PET-MAD-S 1.6 (machine-learned potential) run on Cu3SbS4 (P-43m, No. 215) finished: compression modulus = 17 GPa
r²SCAN run on In2Ge2O7 (C2/m, No. 12), at p = 9 GPa finished: compression modulus = 166 GPa
EAM (force field) run on Co4Ni3Ag (P-4m2, No. 115) finished: compression modulus = 146 GPa
r²SCAN run on GaSeS (P1, No. 1) finished: compression modulus = 24 GPa
PBEsol run on CsIrS2 (R3m, No. 160) finished: compression modulus = 78 GPa
vdW-DF-C09 run on SrLiAs (P63/mmc) finished: compression modulus = 44 GPa
SevenNet-0 (machine-learned potential) run on CsKCu2C4 (P4/mmm, No. 123) finished: compression modulus = 28 GPa
EAM (force field) run on Ti3WCoAl5 (P4mm, No. 99) (remark: doubtful: it relaxed to a cell whose proportions differ from the given one's by over 8%) finished: compression modulus = 87 GPa
PBEsol run on Mg2PbH6 (P-31m, No. 162) finished: compression modulus = 42 GPa
PBEsol run on Sr2SnTe3 (P-3m1, No. 164), lattice parameters set to Ca2SnTe3 values finished: compression modulus = 57 GPa
PBEsol run on LuTlSe2 (R-3m, No. 166) finished: compression modulus = 47 GPa
PBEsol run on CsYbS2 (P6_3/mmc, No. 194) finished: compression modulus = 48 GPa
GFN1-xTB (tight binding) run on SnGe5C2 (Pmm2, No. 25) finished: compression modulus = 93 GPa
PET-OMat-S (machine-learned potential) run on Fe5In2Si (Fmmm) (remark: not the ground state) finished: compression modulus = 116 GPa
LDA run on MgCu2SiS4 (I-42m, No. 121) finished: compression modulus = 92 GPa
SevenNet-l3i5 (machine-learned potential) run on Ba3Ga4Ge2 (C2/m) finished: compression modulus = 36 GPa
PET-OMat-S (machine-learned potential) run on Nb5Mn3 (P4/mmm) finished: compression modulus = 189 GPa
BLYP run on TiNiSn (F-43m, No. 216), lattice parameters set to ZrNiSn values finished: compression modulus = 68 GPa [experimental value: unstrained TiNiSn (F-43m): bulk modulus 124.9 GPa]
PET-OMat-S (machine-learned potential) run on Nb4Co3 (P6/mmm, No. 191) finished: compression modulus = 187 GPa
MACE-MPA-0 (machine-learned potential) run on Mn14FeCo (P4/mmm) finished: compression modulus = 143 GPa
rVV10 run on Kr (Fm-3m, No. 225) finished: compression modulus = 5 GPa [experimental value: Kr (fcc, Fm-3m): bulk modulus 3.5 GPa (low temperature)]
MACE-MPA-0+D3(BJ) (machine-learned potential) run on CaCdPH (R-3m, No. 166) finished: compression modulus = 53 GPa
HSE06 run on YScTl2Te4 (P2/m, No. 10) finished: compression modulus = 34 GPa
r²SCAN run on W2IrPt (Pmmm, No. 47) finished: compression modulus = 337 GPa
r²SCAN run on Ag2Cu2TiS4 (I-42m) finished: compression modulus = 64 GPa
PET-OMAD-S (machine-learned potential) run on Na2LiWO3H3 (R3, No. 146) finished: compression modulus = 36 GPa
r²SCAN run on Ti3V2N4 (C2/m, No. 12), at p = 4 GPa finished: compression modulus = 275 GPa
r²SCAN run on IrCo5Al6 (Cmmm) finished: compression modulus = 206 GPa
MACE-MPA-0 (machine-learned potential) run on Mn4Fe4Ni (I4/mmm) finished: compression modulus = 90 GPa
PET-OMat-S (machine-learned potential) run on TaNbRe4Mo2 (P-4m2, No. 115) finished: compression modulus = 272 GPa
MACE-MPA-0 (machine-learned potential) run on Mg2Hg3SSe4 (R3m, No. 160) finished: compression modulus = 42 GPa
PET-OMat-S (machine-learned potential) run on LaIrC2 (P4_1, No. 76) finished: compression modulus = 153 GPa